1. CCa10O27P6 (space group P1): an estimate of Ce³⁺'s light (r2SCAN+U ΔSCF and a learned potential's force constants, scaled to measurement) estimated energy of Ce³⁺'s 5d-4f emission 3.28 eV
2. F2SSi (space group Amm2): r²SCAN energy of formation -2.36 eV per atom
3. GaLi2O8RhTi2 (space group P4_32_12): HSE calculated least direct gap 3.79 eV
4. Ba2Sr2Ni7GaV8O32 (space group P1): r2SCAN+U largest atomic moment 1.68 μB, magnetisation 0.00 T
5. DyCu4Ag (space group F-43m), (111) surface: r²SCAN adsorption energy of whole CH4 in r2SCAN -0.21 eV
6. Nb5GaGe3 (space group P63/mcm): r²SCAN net moment 0.00 μB per atom
7. (110) B-phase vanadium dioxide surface: r²SCAN work function 5.14 eV [experiment: VO2 (P21/c): work function 4.81 eV]
8. orthorhombic lanthanum gallate: r²SCAN density 7.21 g/cm³, energy above competing phases -16 meV/atom, cohesive energy 6.02 eV/atom [experiment: density 7.208 g/cm³ (perovskite, from unit-cell volume)]
9. RbTiTe2 (space group R-3m): r2SCAN+rVV10, for its lowest face surface energy 0.26 J/m², work function 3.45 eV
10. C3NTi4 (space group Pm-3m): GGA-PBEsol bulk modulus 279 GPa
11. AuNaPd6 (space group Fm-3m): r²SCAN energy of formation -0.08 eV per atom
12. B4CoGa2InO12 (space group R-3): r²SCAN volume 8.8 Å³ per atom
13. GeSi4Br2 (space group P-3m1): the study of doping limits (r2SCAN+rVV10, against HSE06's band edges) n-type doping limit below the conduction-band bottom -0.43 eV
14. AgBa2F2Hg2RbS2Se2 (space group Cm): r2SCAN+rVV10 energy of formation -1.76 eV per atom
15. (001) IrRu2V surface (space group Cmcm): r²SCAN surface energy 2.48 J/m²
16. wurtzite GaAs (space group P63mc): r²SCAN energy of formation -0.44 eV per atom [experiment: GaAs (F-43m): formation enthalpy -87.8 kJ/mol (at 298 K, by tin solution calorimetry)]
17. Bi2Sr9Te6 (space group P2_1/c), V_{Te} defect: r2SCAN+rVV10, against HSE06's band edges defect's donor level, below the conduction-band bottom 0.41 eV, defect's deepest level, from the nearer band edge 0.41 eV
18. As2GeSb2Si (space group Pbam): r²SCAN energy of formation -0.04 eV per atom
19. Ba5OZn3 (space group P4/nmm): r2SCAN+rVV10 density 5.13 g/cm³, energy above competing phases 43 meV/atom, cohesive energy 2.83 eV/atom, states at Fermi level 0.62 per eV per atom
20. pyrochlore Er2O7Pt2: HSE (remark: 4f levels left out) calculated least direct gap 3.73 eV, calculated band gap with spin-orbit coupling 3.16 eV
21. Cu3O (space group P-31m): SCAN volume 10.6 Å³ per atom
22. NiTe3 (space group P-3m1), compare: mixture: RPBE band gap in RPBE 0.00 eV
23. AlInP2 (space group I-42d): HSE calculated least direct gap 2.34 eV [experiment: Al0.5In0.5P (alloy, F-43m): smallest direct gap 2.61 eV (film, 6e+17 carriers per cm³, p-type cladding layer in laser structure, photoreflectance)]
24. CsN36Nb5Si18W4 (space group P-6): r²SCAN net moment 0.01 μB per atom